| Formula | Symmetry | System | experimental value | Method | Remark | Result |
|---|---|---|---|---|---|---|
| epsilon-Cu3Sn | Pmmn | (010) surface, ending in half a plane of Cu over CuSn | - | r2SCAN | - | outward shift δz of outer Cu atoms with respect to mid-slab -0.40 Å |
| alpha-NaFeO2-type SrHfN₂ | - | Hfᵢ defect, in the growth that favours it most | - | r2SCAN with HSE06 band edges | further charges may be stable | formation energy (charge +4, Fermi level at VBM) 0.95 eV; formation energy (charge +3, Fermi level at VBM) 2.12 eV; formation energy (charge +2, Fermi level at VBM) 3.30 eV; formation energy (charge +1, Fermi level at VBM) 4.48 eV; formation energy (charge 0, Fermi level at VBM) 5.67 eV |
| Cu2SnO3 | Imm2 | (132) surface, ending in SnO (out of SnO2) over CuO and, on the other side, ending in O (out of SnO2) over Cu | - | r2SCAN | - | γ_avg 0.33 J m⁻²; mean direction-averaged surface stress (tensile positive) 0.7 N/m |
| PdGeS₃ | C2/m, monoclinic | Pdᵢ defect, in the growth that favours it most | - | r2SCAN+rVV10 with HSE06 band edges | further charges may be stable | ΔH_f (E_F = E_VBM + E_g/2) 1.26 eV |
| Dy3CuGeSe7 | P63 | self-trapped electron | - | r2SCAN | no self-trapped carrier was found | self-trapping energy 0.00 eV |
| Sc4Ir7Si6 | Im-3m | (211) surface, ending in Si over 2 Si | - | r2SCAN | - | vacuum work function 4.8 eV |
| La₂Cu₂P₃ | C2/m, monoclinic | (101̄) slab, terminated by CuP over La | - | r2SCAN | - | scalar surface stress ½ Tr f (positive if tensile) 1.3 N/m |
| Cu2ZnSnS4 | Pmn21 | (010) surface, ending in 2 S over 2 Cu, from the bulk band edges | - | r2SCAN | - | E_vac − E_CBM 4.7 eV |
| paramontroseite VO₂ | - | - | volume = 11.21 Å³/atom (diffraction) | r2SCAN+U | - | V/N 11 Å³ per atom |
| chalcopyrite AgGaS₂ | I4̄2d, tetragonal | Co_Ga defect, in the growth that favours it most | - | r2SCAN with HSE06 band edges | - | ΔH_f (E_F = E_VBM + E_g/2) 0.45 eV |
| CaBi₂O₄ | C2/m, monoclinic | (001) slab, terminated by O over Bi, from the bulk band edges | - | HSE06 | - | VBM depth below vacuum 6.3 eV |
| monoclinic ZrO2 | P21/c | Al on Zr's site next to N on O's site | - | HSE06 | Al_Zr–N_O(+4) has rearranged away from the named sites | M_tot (q = +4) 0 μ_B |